orthorhombic MgSiN2 (space group Pna21) by MACE-MPA-0 (machine-learned potential) → average volume per atom 10.9 Å3/atom
As2 O3 (space group P31c) by HSE06 → average volume per atom 16.6 Å3/atom [measured: As2 O3 (P21/c): volume 16.34 Å³/atom (298 K, diffraction)]
Ag1 Br4 Cu3 (space group P-43m) by PBEsol → harmonic mean of the directional hole effective masses 0.367 m_e, G_Hill 7.77 GPa, Young's modulus E in the Hill approximation 22.15 GPa, maximum zone-centre vibrational frequency of the computational cell 169.4 cm^-1, alloy formation enthalpy from the F-43m parent compounds CuBr and AgBr 8.464 meV/atom, ν (Hill average) 0.425
Au1 Ir1 S2 (space group R-3m), -1% [0001] uniaxial strain by HSE06 → computed energy gap 2.14 eV
Ag2 Cl4 Zn1 (space group I-42m) by GFN1-xTB (tight binding) → c33 20.82 GPa, c44 4.68 GPa, ν (Hill average) 0.408, aggregate compressional wave velocity V_P 2.441 km s⁻¹, transverse acoustic velocity v_T in polycrystalline form 0.961 km s⁻¹, Debye temperature from elastic wave velocities 105.9 K
Al1 P1 S3 Se1 (space group P1), (001)-plane biaxial strain: +1.6% by PBEsol0 → computed smallest valence-to-conduction band gap at the same k-point 3.885 eV
Ga1 Ge1 Na1 O4 (space group I-4) by r2SCAN → unit-cell edge length a 5.099 angstrom, cell length c 7.661 angstrom, density 3.824 g/cm³, nearest-neighbor distance averaged over all atoms 1.853 angstrom
TlPbGaF6 (space group P3) by PET-MAD-S 1.6 (machine-learned potential) (remark: without LO-TO splitting) → maximum zone-center phonon frequency (no LO-TO splitting) 516 cm^-1
N2 Si1 Zn1 (space group R3m) by PET-OMat-S (machine-learned potential) → bulk modulus K 161 GPa
BaCa2P2 (space group P-3m1), +1.5% uniaxial strain along [11-20] by MACE-MPA-0 (machine-learned potential) → average volume per atom 30.7 Å3/atom
NiAs-type PtSn, +1.5% equibiaxial strain in (0001), other strain components zero by r2SCAN (remark: without LO-TO splitting) → maximum zone-center phonon frequency (no LO-TO splitting) 181 cm^-1
As1 Mo1 P2 Ta2 (space group Amm2) by PET-MAD-S 1.6 (machine-learned potential) → average volume per atom 15.9 Å3/atom
As1 Ga1 H1 K1 (space group P3m1) by r2SCAN+D3(BJ) → average volume per atom 20.7 Å3/atom
Hf2 S2 Se4 Zr1 (space group C2/m), (001)-plane biaxial strain: -1% by r2SCAN+D3(BJ) → strain energy 1.229 meV/atom, average in-plane normal stress (+ tensile, − compressive) -0.820 GPa
Br4 Rb2 Se1 (space group I4/mmm), (110)-plane biaxial strain: -1% by SG4 → strain energy 0.505 meV/atom, average in-plane normal stress (+ tensile, − compressive) -0.174 GPa
Al2 Ga3 N1 P4 (space group R3m) by r2SCAN (remark: without LO-TO splitting) → maximum zone-center phonon frequency (no LO-TO splitting) 601 cm^-1
Ag1 Cu1 Sb1 (space group F-43m) by BEEF-vdW → minimum optical phonon frequency ω_min at the Γ point (imaginary modes negative) 100.5 cm^-1
CaMgPtGe2 (space group I-4m2) by optB88-vdW → average volume per atom 19.8 Å3/atom
Au7 Fe1 (space group Fm-3m) by EAM (force field) (remark: not the ground state) → minimum optical phonon frequency ω_min at the Γ point (imaginary modes negative) 53.03 cm^-1
LaLuCu2O2Te2 (space group P4mm) by PBEsol → harmonic mean of the directional hole effective masses 0.346 m_e, G_Hill 22.19 GPa, Young's modulus E in the Hill approximation 60.97 GPa, c11 161.6 GPa, c12 48.09 GPa
Ag1 Cl4 Cu3 (space group I-42m), (001)-plane biaxial strain: -1.6% by HSE06 → unit-cell edge length a 5.522 angstrom, cell length c 11.39 angstrom, density 4.210 g/cm³, nearest-neighbor distance averaged over all atoms 2.391 angstrom, shortest Cu–neighbor distance in the first coordination shell 2.360 angstrom, maximum distance from Cu to its first-shell neighbors 2.364 angstrom
Hf3NbC2N2 (space group P-6m2) by PBEsol (remark: without LO-TO splitting) → maximum zone-center phonon frequency (no LO-TO splitting) 721 cm^-1
LiRbTe (space group F-43m) by LDA → electron effective mass m* 0.27 m_e
Al4 In2 P5 Sb1 (space group P3m1) by TASK → harmonic mean of the directional hole effective masses 0.305 m_e